Simulation summary

Cs2LiInBr6 (space group P4/mmm), P4/mmm-type order, 33% pairs of dissimilar atoms by GGA-PBEsol -> energy relative to the Fm-3m order 54.25 meV/atom
Mn6IrPt (space group P-6m2) by GGA-PBE -> lattice constant a 5.197 Å, lattice constant c 4.040 Å, density 12.60 g/cm³, mean distance to the nearest neighbour 2.434 Å, shortest distance from Ir to its first shell of neighbours 2.591 Å, longest distance from Ir to its first shell of neighbours 2.602 Å
wurtzite CuI, +3% strain along [0001], no Poisson relaxation by PBEsol0 -> calculated smallest direct gap 2.370 eV [observed: unstrained CuI (γ, zincblende, F-43m): band gap 3.12 eV (0 K, direct)]
GaAs (space group P63mc), in the unit cell of InAs by GFN1-xTB (tight binding) -> elastic constant C44 21.02 GPa, Poisson's ratio (Hill average) 0.151, longitudinal speed of sound in a polycrystal 3.643 km/s, transverse speed of sound in a polycrystal 2.336 km/s, elastic Debye temperature 251.2 K [observed: unstrained GaAs (F-43m): Poisson's ratio 0.24, longitudinal speed of sound 5.24 km/s, transverse speed of sound 3.35 km/s (300 K), Debye temperature 344 K (0 K)]
Ga3PAsSb (space group P3m1), +0.75% biaxial strain in the (0001) plane by LDA -> density of states within about 0.2 eV of the Fermi level 0.030 states/eV per atom, energy relative to the unstrained cell 1.260 meV/atom, mean in-plane stress, positive in tension 1.137 GPa
Sn3ZnO4 (space group Pmm2), -1.5% biaxial strain in the (001) plane by HSE06@PBE -> calculated smallest direct gap 2.179 eV
MgCdZnO3 (space group P3m1), +1.5% strain applied along the [0001] axis by PBE+D3 (remark: without LO-TO splitting) -> top optical phonon 583 cm⁻¹
Sc2InPAs2 (space group P-6m2), in the unit cell of Sc2GaPAs2 by GGA-PBEsol -> mean distance to the nearest neighbour 2.528 Å, mean distance from the In site to its 3 nearest neighbours 2.477 Å
Co2Pd (space group P-3m1), (0001) in-plane biaxial strain of -1% by MEAM (force field) -> lowest optical phonon at the zone centre (negative if imaginary) 154.2 cm⁻¹
MoReS2Se2 (space group P3m1) by HSE (remark: doubtful) -> net moment 0.01 μB per atom
SrTiO3 (space group Amm2), +1.6% uniaxial strain along [100] by rigid-ion Morse (force field) -> volume 12.1 Å³ per atom [observed: unstrained SrTiO3 (Pm-3m): volume 11.91 Å³/atom (diffraction)]
EuZnW2O8 (space group P2/c) by PBE+U -> lattice constant a 5.049 Å, lattice constant b 6.590 Å, lattice constant c 11.18 Å, β of the conventional cell 113.5 °
Er3Fe4Ge4 (space group Immm) by GGA-PBE -> energy of formation -0.50 eV per atom
SrCuSb (space group P63/mmc), +3% biaxial strain in the (0001) plane, other dimensions held by PET-MAD-S 1.6 (machine-learned potential) -> energy relative to the unstrained cell 19.46 meV/atom, mean in-plane stress, positive in tension 3.743 GPa
SnSSe (space group P21/m) by PBE+D3(BJ) -> calculated smallest direct gap 0.859 eV
Na2SiO3 (space group Cmc21), (010) in-plane biaxial strain of -2.4% by GGA-PBEsol -> volume 12.5 Å³ per atom [observed: unstrained Na2SiO3 (Cmc21): volume 12.58 Å³/atom (diffraction)]
Li2Mn3VO8 (space group C2/m) by GGA-PBE -> mean distance from the V site to its 6 nearest neighbours 1.980 Å
ordered CdS0.5Se0.5 (space group P-4m2), (001) in-plane biaxial strain of -1.2% by Stillinger-Weber (force field) -> volume 25.8 Å³ per atom
AlNbAs2I2, sheet by GGA-PBEsol (remark: doubtful) -> ionization potential 5.69 eV
Li2NbBiO6 (space group R-3), (0001) in-plane biaxial strain of +2.4% by MS2 -> calculated smallest direct gap 1.839 eV
YNi2B2C (space group I4/mmm) by PW91 -> volume 10.9 Å³ per atom
PdCoB2 (space group P21/m) by PET-OMat-S (machine-learned potential) -> volume 9.2 Å³ per atom
HfTaSe2Te2, sheet by GGA-PBEsol -> density of states within about 0.2 eV of the Fermi level 0.454 states/eV per atom
Al4NSb3 (space group Cmmm) by PET-OMat-S (machine-learned potential) -> volume 19.4 Å³ per atom